Computed values

Calculations on Sc5AsSe5 (space group C2/m) with r²SCAN yield an average volume per atom of 21.9 Å³ per atom. Calculations on a (010)-oriented surface of barium iron nitride BaFeN3 (space group C2/m) (4.4-Å-thick slab) with WC yield a DOS within ~0.2 eV of EF of 0.425 states/eV per atom, a spin polarization around the Fermi energy of -51.61 % and a largest single-site spin moment (m_max) of 0.277 μ_B. Calculations on Cs4BeAsP (space group R3m) with vdW-DF3-opt1 yield a hole conductivity effective mass (directional harmonic mean) of 1.061 m_e and a mixing energy relative to Cs4BeP2 and Cs4BeAs2 in the R-3m structure of 0.434 meV per atom. With vdW-DF2, we obtain for a (110)-oriented surface of intermetallic ScRhPtZn (space group F-43m) (6.6-Å-thick slab) an E_vac − EF of 4.49 eV. With OFR2, we obtain for a neutral vacant hafnium site (VHf) (next to 3 C and 3 N) in HfZrCN (space group P3m1) (32-atom supercell) a DOS within ~0.4 eV of EF of 0.318 states/eV per atom. Calculations on V5Co8 (space group R-3m) with GGA-PBEsol yield a lattice parameter a of 4.585 Å, a lattice parameter c of 24.00 Å, a density ρ of 8.281 g/cm^3, an average nearest-neighbor distance ⟨dNN⟩ of 2.340 Å and a min. internuclear distance of 2.234 Å. With GGA-PBEsol, we obtain for WMoSi3C5 (space group R3m) (remark: doubtful: the average over energy may be far from the value at the Fermi level itself, and can even change the other way) a DOS within ~0.4 eV of EF of 0.372 states/eV per atom. Calculations on neutral interstitial barium (Ba_{i}) in barium magnesium tin antimonide Ba2Mg4Sn3Sb (space group P-4m2) (30-atom supercell) with r²SCAN yield a DOS within ~0.4 eV of EF of 0.174 states/eV per atom. With SevenNet-l3i5 (machine-learned potential), we obtain for gallium incorporated on the silicon sublattice (GaSi) (10-fold site) in cerium silicide Ce5Si3 (space group I4/mcm) (site fraction 1/12) a substitutional energy of 0.48 eV. With vdW-DF2, we obtain for a (100)-oriented surface of intermetallic Au6Ag2Zn3 (space group C2/m) (9.2-Å-thick slab) (remark: doubtful: it includes the strain energy of another functional's geometry) a surface energy per unit area of 0.42 J/m^2. Calculations on zirconium incorporated on the hafnium sublattice (ZrHf) in hafnium tantalum boride HfTaB4 (space group P6/mmm) (site fraction 1/4) with HSE06 (remark: doubtful) yield a DOS within ~0.4 eV of EF of 0.207 states/eV per atom. With N12, we obtain for a (001)-oriented surface of intermetallic LaRuIn4 (space group Pmma) (22.2-Å-thick slab) a DOS within ~0.2 eV of EF of 0.577 states/eV per atom. Calculations on AcLaTl2Te3Se (space group Pm) with r²SCAN yield an average electron effective mass of 0.78 m_e. With MACE-MPA-0 (machine-learned potential), we obtain for the (010) surface of CdHg2Te3 (space group Cc) (6.9 Å film) a surface energy per unit area of 0.14 J/m^2. With rev-vdW-DF2, we obtain for intermetallic MgCdHf2Pt3 (space group Pm) a theoretical energy gap of 0.00 eV. Calculations on intermetallic Cu8In (space group I4/mmm) with GGA-PBEsol yield a bulk modulus B0 of 150 GPa. With HSE06, we obtain for a (100)-oriented surface of intermetallic Ta2WMn (space group Pmma) (8.9-Å-thick slab) a DOS within ~0.2 eV of EF of 0.588 states/eV per atom. With GGA-PBEsol, we obtain for palladium incorporated on the gold sublattice (PdAu) (next to 2 In, 4 Mg and 3 Y) in intermetallic Mg2Y3Au3In (space group Cm) (site fraction 1/9) a substitutional energy of 0.06 eV. Calculations on 1T-VSe2 (space group P-3m1) with r2SCAN+D3(BJ) yield a lattice parameter a of 3.401 Å and a lattice parameter c of 6.077 Å. As measured, VSe2 (P-3m1) has a = 3.35, c = 6.1 Å (1T). Calculations on a (001)-oriented surface of spinel manganese dioxide (8.0-Å-thick slab) with PBEsol+DMFT (remark: not the ground state) yield a largest persistent d-electron local moment in the paramagnet of 2.914 μ_B and a largest instantaneous d-electron local moment of 3.117 μ_B. Calculations on lithium incorporated on the gold sublattice (LiAu) in intermetallic Pt6AuGa (space group P4/mmm) (site fraction 1/4) with r²SCAN yield a lattice parameter a of 3.941 Å, a lattice parameter c of 7.828 Å, a mean dopant-site bond length (CN = 12) of 2.766 Å and a volumetric strain based on volume per atom of -1.103 %. With HSEsol, we obtain for cobalt incorporated on the lithium sublattice (CoLi) (site 2 of 5) in lithium tungsten oxide Li4WO5 (space group P-1) (site fraction 1/16) (remark: doubtful) a theoretical largest Eg near the Fermi energy of 1.695 eV. When undoped Li4WO5 (P-1) is measured, the band gap is 4.12 eV (powder, UV-Vis diffuse reflectance). Calculations on a slab model of the (010) surface of intermetallic Sr3PdCu (thickness ≈ 8 Å, indices referred to the ordered cell, Ba substituted for the outermost Sr) with GGA-PBEsol yield an E_vac − EF of 2.40 eV. Calculations on a (11-20)-oriented surface of intermetallic CrIr2Pd (space group R-3m) (13.4-Å-thick slab) with r²SCAN yield a DOS within ~0.2 eV of EF of 0.954 states/eV per atom.